Cu2Mn3O8 (C2/m), (100) surface by DFT-r2SCAN → ionization potential 6.46 eV
monoclinic Sr3Al2O6 (P2_1/c) by r2SCAN+rVV10 → volume 16.4 Å³ per atom
cubic MgNi3 (Pm-3m) by r2SCAN+rVV10 → formation energy -0.01 eV per atom
monoclinic Ag11CuV12F72 (C2/m) by DFT-r2SCAN → density 3.79 g/cm³, energy above competing phases 15 meV/atom, cohesive energy 4.16 eV/atom
hexagonal InNbS2 (P-6m2) by r2SCAN+rVV10, for its lowest face → surface energy 0.43 J/m², work function 3.83 eV
tetragonal Zr3Ga2 (P4/mbm), (211) slab by the study of adsorption in HSE06+D4 (starting from r2SCAN's structures) → adsorption energy of H by HSE06+D4 -1.41 eV
hexagonal ScMoSi (P-62m), (20-21) slab by DFT-r2SCAN → surface energy 1.96 J/m²
Ba2Ag2Te3 (R-3m) by SCAN → density 5.99 g/cm³
Mn5V4O12 (C2/c) by r2SCAN+U → calculated band gap 0.56 eV
SrCaYBiO6 (P-1) by r2SCAN+rVV10 → bulk modulus 135 GPa
HgBi2 (P-3m1) by r2SCAN+rVV10 → formation energy 0.06 eV per atom
tetragonal HfCuGe2 (P4/nmm), (110) slab by DFT-r2SCAN → surface energy 1.65 J/m²
AlB2-type CrB2 (P6/mmm) by DFT-r2SCAN → shear modulus 198 GPa, Young's modulus 460 GPa [experiment: shear modulus = 175 GPa (single crystal, 300 K, rectangular parallelepiped resonance), Young's modulus = 540 GPa]
Cr3Si-type V3Ni by DFT-r2SCAN → shear modulus 105 GPa, Young's modulus 269 GPa
triclinic Ti53InC27N27 (P1) by DFT-r2SCAN → formation energy -1.44 eV per atom
monoclinic CaYO2(O2) (Cm) by DFT-r2SCAN → density 3.84 g/cm³, energy above competing phases 104 meV/atom, cohesive energy 5.52 eV/atom
orthorhombic AgHg2BS4 (Pmn2_1), substitutional phosphorus on the sulfur site by r2SCAN, against HSE06's band edges → defect's donor level, below the conduction-band bottom 0.84 eV, defect's acceptor level, above the valence-band top 0.81 eV, defect's deepest level, from the nearer band edge 0.81 eV
orthorhombic Ge2N3H (Cmc2_1) by DFT-r2SCAN → formation energy -0.21 eV per atom
Ca3In2O6 (Pbam), (010) surface by DFT-r2SCAN → ionization potential 5.85 eV
tetragonal Ti2Cu (I4/mmm) by DFT-r2SCAN → bulk modulus 134 GPa
hexagonal SrZnOSe (P6_3mc) by r2SCAN+U ΔSCF, scaled to measurement → estimated energy of Ce³⁺'s lowest 4f-5d absorption 3.29 eV
TbRe2SiC (Cmcm) by DFT-r2SCAN → density 12.23 g/cm³, energy above competing phases -34 meV/atom, states at Fermi level 0.43 per eV per atom
monoclinic Nd3Pd5Sn5 (C2/m), (100) slab by DFT-r2SCAN (remark: on the Nd side of (100), O next to Nd, H to Nd and Sn) → barrier to splitting adsorbed H2O in r2SCAN 0.66 eV, transition-state energy for splitting H2O in r2SCAN -0.203 eV
Ca2PdGa3 (Cm) by DFT-r2SCAN → density 5.30 g/cm³, energy above competing phases -7 meV/atom, cohesive energy 3.49 eV/atom, states at Fermi level 0.32 per eV per atom